First-principles data

DFT-PBEsol run on hexagonal diamond Si in P63/mmc, +3% biaxial strain in the (0001) plane finished: lattice constant a = 3.939 Å, lattice constant c = 6.262 Å, density = 2.217 g/cm³, mean distance to the nearest neighbour = 2.373 Å, shortest distance from Si to its first shell of neighbours = 2.373 Å, longest distance from Si to its first shell of neighbours = 2.397 Å; vs observed: unstrained Si (Si(IV), hexagonal hP4, P63/mmc): a = 3.8, c = 6.28 Å (293 K, metastable phase); unstrained Si (diamond cubic, Fd-3m): density = 2329 kg/m³ (298 K)
DFT-PBE run on Al5P4As in R3m finished: mean electron mass = 0.33 m_e
PW91 run on Al3P2As in P3m1, no. 156, -3.6% biaxial strain in the (0001) plane finished: energy relative to the unstrained cell = 32.51 meV/atom, mean in-plane stress, positive in tension = -6.981 GPa
rev-vdW-DF2 run on MnFeB8 in P2/m, no. 10, +2.25% shear strain between [100] and [010] finished: net moment = 0.05 μB/atom
B3LYP run on 3C-SiC in F-43m, +3% biaxial strain in the (001) plane finished: calculated smallest direct gap = 6.287 eV; vs observed: unstrained SiC (3C, F-43m): smallest direct gap = 6.0 eV (298 K)
DFT-PBE run on NiAs-type CrSb in P63/mmc, at 10 GPa (remark: doubtful) finished: mean Fermi velocity = 4.059 10⁵ m/s
HSE06@PBE run on Zn2SeTe in P3m1, no. 156 finished: calculated band gap = 1.33 eV; vs observed: ZnSe0.5Te0.5 (alloy, F-43m): band gap = 2.3 eV
revPBE run on B2 cobalt aluminide in Pm-3m, no. 221 finished: volume = 11.8 Å³/atom
PET-OMat-S (machine-learned potential) run on ZrIrSi2 in Pmn21 finished: volume = 15.5 Å³/atom
MACE-MPA-0 (machine-learned potential) run on B20 manganese monosilicide, +2.4% uniaxial strain along [110] finished: volume = 11.9 Å³/atom; vs observed: unstrained MnSi (P213): volume = 11.82 Å³/atom (diffraction)
PBE+D3(BJ) run on TaWAs2Cl2 in P-6m2, no. 187, at 8 GPa finished: volume = 16.6 Å³/atom
DFT-PBE run on LiI in Fm-3m, at 4 GPa finished: volume = 23.6 Å³/atom; vs observed: LiI (Fm-3m) at ambient pressure: volume = 27.00 Å³/atom (diffraction)
DFT-r2SCAN run on Ti2CrN3 in P-3m1, no. 164, +4.5% uniaxial strain along [0001] finished: density of states within about 0.2 eV of the Fermi level = 0.390 states/eV per atom, spin polarisation near the Fermi level = -5.50 %, largest spin moment on one atom = 2.677 μB
r²SCAN+rVV10 run on Mg2CuZnO4 in P4/mmm, no. 123 finished: calculated band gap = 0.00 eV
DFT-r2SCAN run on MgZnPI in P3m1, no. 156, +1.6% biaxial strain in the (0001) plane (remark: without LO-TO splitting) finished: top optical phonon = 370 cm-1
DFT-r2SCAN run on ZrTi3Ge4Si4 in C2, no. 5, -1% uniaxial strain along [001] finished: lattice constant a = 8.554 Å, lattice constant b = 5.011 Å, lattice constant c = 8.670 Å, density = 5.699 g/cm³, mean distance to the nearest neighbour = 2.566 Å, shortest distance from Ti to its first shell of neighbours = 2.568 Å
DFT-PBEsol run on Sn2Ge2SSe3 in R-3m, no. 166, +0.8% biaxial strain in the (0001) plane finished: lattice constant a = 4.046 Å, lattice constant c = 39.39 Å, density = 5.812 g/cm³, mean distance to the nearest neighbour = 2.831 Å, shortest distance from Se to its first shell of neighbours = 2.806 Å, longest distance from Se to its first shell of neighbours = 2.950 Å
DFT (LDA) run on In3PAsBi in Imm2, no. 44 finished: lowest optical phonon at the zone centre (negative if imaginary) = 31.40 cm⁻¹
DFT-PBEsol run on Ti3Co3PbSi2 in P-62m, no. 189 finished: energy of formation = -0.53 eV/atom
PBE+U run on Sr8V4O17 in Imm2, no. 44 finished: volume = 15.9 Å³/atom
DFT-PBEsol run on LiCaN in Pnma, no. 62, +2% biaxial strain in the (001) plane finished: lowest optical phonon at the zone centre (negative if imaginary) = 138.9 cm⁻¹, mean electronic relative permittivity = 5.958, long-wavelength refractive index (mean over directions) = 2.441
DFT-PBEsol run on La2CoO4 in I4/mmm finished: lattice constant a = 3.767 Å, lattice constant c = 12.66 Å, density = 7.407 g/cm³, mean distance to the nearest neighbour = 2.121 Å, shortest distance from Co to its first shell of neighbours = 1.883 Å, longest distance from Co to its first shell of neighbours = 1.883 Å
LAK run on SiSn in I-4m2, no. 119, at 2 GPa finished: calculated band gap = 0.00 eV
PBE+D3(BJ) run on IrPtS2Te2 in Cm, no. 8, +0.75% biaxial strain in the (001) plane finished: volume = 20.2 Å³/atom
PBE+D3 run on CdHgSeTe in R3m, no. 160 finished: volume = 32.2 Å³/atom
PBE+D3(BJ) run on Zn2NCl in P3m1, no. 156 finished: volume = 16.6 Å³/atom
DFT-PBE run on wurtzite ZnO in P63mc, +5.4% shear strain between [0001] and [11-20] (remark: doubtful) finished: static permittivity = 11.4; vs observed: unstrained ZnO (P63mc): static permittivity = 8.84 (compressional-mode transducer orientation)
DFT-PBE run on HfZrSeS3O2, sheet finished: hole mass (harmonic mean over directions) = 0.385 m_e
DFT-PBE run on Sn2Ge3Te5 in Cm, +2.4% biaxial strain in the (001) plane finished: energy relative to the unstrained cell = 1.930 meV/atom, mean in-plane stress, positive in tension = 0.777 GPa
DFT-r2SCAN run on zirconium monosulfide in P4/nmm, no. 129, -1% biaxial strain in the (100) plane finished: volume = 17.8 Å³/atom; vs observed: unstrained ZrS (P4/nmm): volume = 19.88 Å³/atom (diffraction)
DFT-PBE run on titanium orthosilicate in Cmmm, no. 65, -2.25% biaxial strain in the (010) plane, other dimensions held finished: energy relative to the unstrained cell = 23.05 meV/atom, mean in-plane stress, positive in tension = -18.53 GPa
HSE06@PBE run on Li2TaNbO6 in R-3, +2% biaxial strain in the (0001) plane finished: calculated smallest direct gap = 4.818 eV